First-principles data

According to PBEsol, W3TiC2Si2 in P3m1 (remark: without LO-TO splitting) has a top optical phonon of 671 cm-1.

According to PBEsol, Au3Al in P4/mmm has a lowest optical phonon at the zone centre (negative if imaginary) of 41.70 cm⁻¹.

At the rMS-RPBEl level, VNbC2 in P-6m2 (at the lattice parameters of TaNbC2) shows a density of states within about 0.2 eV of the Fermi level of 0.651 states/eV per atom and a mean Fermi velocity of 4.015 10⁵ m/s.

According to SG4, NbP2 in C2/m has an energy of formation of -0.83 eV/atom.

According to vdW-DF3-opt2, RbVN2 in Fd-3m has a longitudinal speed of sound in a polycrystal of 6.414 km/s, a transverse speed of sound in a polycrystal of 3.106 km/s and an elastic Debye temperature of 399.5 K.

According to r2SCAN+D3(BJ), SbO2At in Cmcm (+1% biaxial strain in the (001) plane) (remark: without LO-TO splitting) has a top optical phonon of 694 cm-1.

At the PET-OMAD-S+D3(BJ) (machine-learned potential) level, LiZrPdGa in F-43m shows a shear modulus (Hill average) of 51.74 GPa, a Young's modulus (Hill average) of 137.0 GPa, an elastic constant C11 of 162.6 GPa, an elastic constant C12 of 112.6 GPa, an elastic constant C44 of 83.87 GPa and a Poisson's ratio (Hill average) of 0.324.

At the GFN1-xTB (tight binding) level, zinc-blende SiGe in F-43m (remark: without LO-TO splitting) shows a top optical phonon of 332 cm-1. In experiments on Si0.5Ge0.5 (diamond-type random alloy, Fd-3m), the highest zone-centre phonon is 490 cm⁻¹ (film, 300 K, Raman scattering).

At the HSE06 level, InNi2Sn in P4/mmm shows a bulk modulus of 130 GPa.

According to r2SCAN, CuPd2In3 in P4/mmm has a resistivity times mean free path, ρλ (along c) of 15.25 10⁻¹⁶ Ω m².

At the HSE06 level, Ba2ZrS2Te2 in I4/mmm shows a calculated band gap of 0.63 eV.

According to r2SCAN+SOC, HfMoC2 in P63/mmc has an energy of formation of -0.69 eV/atom.